DFT results

LuPdAl in P-62m, (10-10) surface, 12.4 Å film
functional: DFT (r2SCAN)
theoretical energy gap: 0.00 eV

Ir2Zr2La in I4/mmm
functional: optB88-vdW
theoretical energy gap: 0.00 eV

VRh3 in P63/mmc, (0001) surface, 10.7 Å film
functional: OFR2
theoretical energy gap: 0.00 eV

LaAg2Sn in P63/mmc
functional: r²SCAN+SOC
theoretical energy gap: 0.00 eV

BiSb3Te3S3 in Pm
functional: MS0
theoretical energy gap: 0.47 eV

NiBeMg5O8 in Immm
functional: HSE12
theoretical energy gap: 3.79 eV

Cu2Ag5 in C2/m, (100) face, 14.2 Å slab
functional: hybrid DFT (HSE06)
theoretical energy gap: 0.00 eV

Ru3WGe4 in R3
functional: hybrid DFT (HSE06)
theoretical energy gap: 0.00 eV

TiZrHfS6 in Cm
functional: HLE16
theoretical energy gap: 0.76 eV

Ir3Ge in I4/mcm, (101) face, 4.4 Å slab
functional: hybrid DFT (HSE06)
theoretical energy gap: 0.00 eV

Mn2FeNiGe2 in Amm2
functional: DFT (PBEsol)
theoretical energy gap: 0.00 eV

Sc2GaSn3 in I41/amd, (001) surface, 22.6 Å film
functional: HISS
theoretical energy gap: 0.00 eV

Na3SbCo2O6 in C2/m, (010) face, 13.6 Å slab
functional: hybrid DFT (HSE06)
theoretical energy gap: 3.05 eV

SiSTe in P2_1/c, two-dimensional structure, N = 2 layers
functional: HSE06+D3
theoretical energy gap: 2.94 eV

BiTaO4 in Cm, (010) surface, 3.9 Å film
functional: HISS
theoretical energy gap: 5.14 eV
experiment: bulk BiTaO4 (P-1): band gap = 3.06 eV (powder, UV-vis diffuse reflectance)

InRh3 in Pmmn, (001) face, 9.5 Å slab
functional: hybrid DFT (HSE06)
theoretical energy gap: 0.00 eV

BiInO3 in Pna21, (100) surface, 6.0 Å film
functional: DFT (PBEsol)
theoretical energy gap: 2.40 eV

SnGaInZnN4 in Pm
functional: M06-SX
theoretical energy gap: 0.95 eV

TlHgYMg in F-43m, (110) face, 12.7 Å slab
functional: HISS+SOC
theoretical energy gap: 0.00 eV

PdRb2O2 in Immm, (010) face, 12.3 Å slab
functional: HSE12s
theoretical energy gap: 1.84 eV

radium fluoride in Fm-3m, (110) face, 6.7 Å slab
functional: hybrid DFT (HSE06)
theoretical energy gap: 6.64 eV

Zn2CaO3 in Immm
functional: hybrid DFT (HSE06)
theoretical energy gap: 2.90 eV

Pd2MnO6 in P-31m
functional: r²SCAN+rVV10
theoretical energy gap: 1.10 eV

MoHfO5 in Pm
functional: SCAN
theoretical energy gap: 1.25 eV